Computed values

TaNbO5 (space group P2/m), neutral O vacancy (site 2 of 6), 28-atom cell | r2SCAN (remark: doubtful: the moment doesn't fit the electron count, so bands are partly filled on this k-mesh) | net spin magnetic moment per cell: 1.743 μ_B | largest on-site spin moment: 0.557 μ_B
rhombohedral aluminum bismuth oxide (Al3BiO6) (space group R3) | PBEsol | heat of formation: -2.55 eV atom⁻¹
Sb4Te3S3, 2D slab | HSE06@PBE | ionization potential (IP): 5.20 eV
orthorhombic Sn2AsBr (space group Pmn21) | LDA (remark: doubtful: it includes the strain energy of another functional's geometry) | heat of formation: -0.40 eV atom⁻¹
4H-Ge (space group P63/mmc), neutral lattice vacancy (site 2 of 2), 32-atom simulation cell, -3% equibiaxial strain parallel to (0001) | GFN1-xTB (tight binding) | calculated highest occupied to lowest unoccupied eigenvalue gap: 0.000 eV
Cd2HgS2Te (space group P3m1), (11-20) surface, 4.3 Å film | PBEsol | electron affinity: 3.74 eV
rhombohedral calcium nickel titanium oxide (Ca3NiTiO6) (space group R-3c) | PBEsol | heat of formation: -2.68 eV atom⁻¹
monoclinic GeSi2N4 (010) (space group P21/m), film 6.0 angstroms in thickness | revTPSS (remark: doubtful: it includes the strain energy of another functional's geometry) | surface energy: 2.42 J/m2
hcp Al (space group P63/mmc), neutral lattice vacancy, supercell size: 72 atoms, reference: pure elements | EAM (force field) | energy of formation: 0.77 eV [measured: Al (fcc, Fm-3m): vacancy formation energy = 0.67 eV (weighted average of published experiments)]
orthorhombic copper zinc oxide (Cu2ZnO4) (space group Fddd), cadmium incorporated on the copper sublattice, 1 in every 8 substituted | PBE | lattice parameter along the a axis: 7.930 Å | lattice parameter b: 7.946 Å | unit-cell parameter c: 10.53 Å | ⟨dNN⟩ (dopant site, 4-fold coordination): 2.176 Å | change in cell volume per atom: 1.386 %
α-GeSe (space group Pnma), 2D slab, layer number N = 1 | LDA | ionization potential (IP): 4.40 eV [measured: GeSe (orthorhombic (GeS-type, Pnma)): ionisation energy = 5.47 eV (photoemission)]
monoclinic ZnSiS3 (space group Cc) | HSE06@PBE | calculated Eg (direct): 3.568 eV
monoclinic BiSb3Se3Te3 (space group Cm) | PET-OMAD-S+D3(BJ) (machine-learned potential) | heat of formation: -0.19 eV atom⁻¹
rhombohedral cadmium chloride (CdCl2) (space group R-3m), 2D slab, 3L | PBE+D3(BJ) | mean distance to the closest neighbouring atom: 2.656 Å | distance between the outermost atomic planes: 14.67 Å | average layer spacing d_avg: 5.879 Å
monoclinic platinum zinc germanide (Pt3Zn3Ge2) (space group Pm), indium incorporated on the zinc sublattice (next to 5 Pt and 1 Zn), 1 in every 12 substituted | PBEsol | lattice parameter along the a axis: 5.730 Å | lattice parameter b: 3.555 Å | unit-cell parameter c: 6.255 Å | ⟨dNN⟩ (dopant site, 6-fold coordination): 2.735 Å | change in cell volume per atom: 1.972 %
orthorhombic NiFe intermetallic (space group Pmma) | PBEsol | total magnetic moment per atom: 1.58 Bohr magnetons per atom [measured: NiFe (alloy, Fm-3m): saturation moment per atom = 1.64 μB (magnetic induction)]